Simulation summary

BaO (P63mc) / HSE06 / theoretical smallest direct gap 3.775 eV; vs observed: BaO (NaCl type, Fm-3m): smallest direct gap 3.98 eV (single crystal, 2 K, direct gap at X point)
Sc3NbO (Pm-3m) / SCAN+rVV10 / theoretical band gap 0.00 eV
Pd1 Pt6 Ti1 (P4/mmm, no. 123), (001) in-plane biaxial strain of +1% / r²SCAN / lowest optical phonon at the zone centre (negative if imaginary) 86.78 cm⁻¹
3R-MoSe2 (R3m) / PET-MAD-S 1.6+D3(BJ) (machine-learned potential) / mean lattice thermal conductivity at 300 K 41.26 W/(m K) / lattice thermal conductivity across the c axis at 300 K 60.73 W/(m K) / lattice thermal conductivity along the c axis at 300 K 2.320 W/(m K) / mean lattice thermal conductivity at 300 K with a single isotope of each element 45.74 W/(m K); vs observed: MoSe2 (P63/mmc): thermal conductivity 30 W/(m K) (in the basal plane, 295 K, frequency-domain magneto-optical Kerr effect), thermal conductivity 35 W/(m K) (in the basal plane, 295 K, time-domain thermoreflectance), thermal conductivity 2.5 W/(m K) (along c, 295 K, time-domain thermoreflectance)
Al4 As1 Bi2 Sb1 (P2/m, no. 10), at 1 GPa / PET-MAD-S 1.6 (machine-learned potential) (remark: without LO-TO splitting) / highest zone-center phonon frequency 270 cm-1
Al1 Ga3 Sb4 (Amm2, no. 38) / r²SCAN / lowest optical phonon at the zone centre (negative if imaginary) 45.74 cm⁻¹
H3BOF4 (P-1), at 3 GPa / HSE06+D3(BJ) / volume 8.2 Å³/atom; vs observed: H3BOF4 (P-1) at ambient pressure: volume 9.84 Å³/atom (diffraction)
Heusler TiCu2Al / GGA-PBEsol (remark: without LO-TO splitting) / highest zone-center phonon frequency 294 cm-1
Hf1 N1 Ta2 (P4/nmm, no. 129) / PET-OMat-S (machine-learned potential) / volume 15.2 Å³/atom
CaTiF6 (Fm-3m) / HSE06 / formation energy -3.83 eV/atom
BiInO3 (Pna21), +1.5% biaxial strain in the (010) plane, other dimensions held / r²SCAN / energy relative to the unstrained cell 4.665 meV/atom / mean in-plane stress, positive in tension 3.378 GPa
BaMgSb (I4/mmm) / r²SCAN / density 4.760 g/cm³ / mean distance to the nearest neighbour 3.252 Å / lattice constant a 4.734 Å / lattice constant c 17.64 Å / mean distance from the Ba site to its 9 nearest neighbours 3.642 Å
Al1 Cu2 Sc3 (P4/mmm, no. 123), lattice fixed to that of Ti3Cu2Al / GGA-PBEsol / resistivity times mean free path, ρλ (along c) 8.029 10⁻¹⁶ Ω m²
Cs3 Cu2 P2 Rb1 (Pm, no. 6) / SevenNet-l3i5 (machine-learned potential) (remark: doubtful: it relaxed to a cell whose proportions differ from the given one's by over 8%) / volume 32.5 Å³/atom
C1 Cu1 Nb2 (R-3m, no. 166) / HSE06 (remark: without LO-TO splitting) / highest zone-center phonon frequency 662 cm-1
rutile HfO2 (P42/mnm), at 2.5 GPa / PET-OMat-S (machine-learned potential) (remark: without LO-TO splitting) / highest zone-center phonon frequency 789 cm-1; vs observed: HfO2 (P21/c) at ambient pressure: highest zone-centre phonon 773 cm⁻¹ (Raman scattering)
Sr2Cu (Pnnm) / HISS / lowest optical phonon at the zone centre (negative if imaginary) 38.25 cm⁻¹
Bi1 C2 O6 Sb1 (R3m, no. 160) / r²SCAN+rVV10 / volume 13.0 Å³/atom
Bi1 Ca1 I6 K1 (P312, no. 149), (0001) in-plane biaxial strain of +1.6% / GGA-PBEsol / lowest optical phonon at the zone centre (negative if imaginary) 13.84 cm⁻¹ / mean electronic relative permittivity 4.239 / long-wavelength refractive index (mean over directions) 2.059 / birefringence (extraordinary less ordinary index) -0.122
As1 Bi2 S1 (R-3m, no. 166) / r²SCAN / elastic constant C44 26.93 GPa
Ga1 N2 Sc1 (P3m1, no. 156), uniaxial strain ∥ [1-100]: -4.5%, transverse dimensions constant / PET-MAD-S 1.6 (machine-learned potential) / energy relative to the unstrained cell 21.54 meV/atom / uniaxial stress, positive in tension -12.16 GPa
In7P2As3Sb2 (R3m) / GGA-PBEsol / volume 29.1 Å³/atom
Mg1 O1 / PET-OMAD-S (machine-learned potential) / volume 9.4 Å³/atom; vs observed: volume 9.35 Å³/atom (300 K, diffraction)
Y3Zr3Sb2As4 (P-1) / GGA-PBEsol / longitudinal speed of sound in a polycrystal 5.004 km/s / transverse speed of sound in a polycrystal 2.806 km/s / elastic Debye temperature 327.1 K
NbNi2 (Fmmm) / rVV10 / density of states within about 0.4 eV of the Fermi level 0.631 states/eV per atom
LuMgNO (P4/mmm) / r²SCAN / lowest optical phonon at the zone centre (negative if imaginary) 130.7 cm⁻¹
Al2 N5 Sc3 (R-3m, no. 166), (0001) in-plane biaxial strain of +3% / evGW0@r²SCAN / theoretical band gap 1.76 eV
Mg6TiNb2Pb3 (C2/m) / HSE06 / volume 20.3 Å³/atom
TaIrCu (Imm2) / GGA-PBEsol / lowest optical phonon at the zone centre (negative if imaginary) 113.0 cm⁻¹
Br1 Cu1 I5 Na2 Y1 (P1, no. 1) / GGA-PBEsol (remark: without LO-TO splitting) / highest zone-center phonon frequency 195 cm-1
Mo2Sn3Ge (Fmm2) / r²SCAN / formation energy 0.09 eV/atom
As2 Cu2 K1 (I4/mmm, no. 139) / PET-OMat-S (machine-learned potential) / volume 19.2 Å³/atom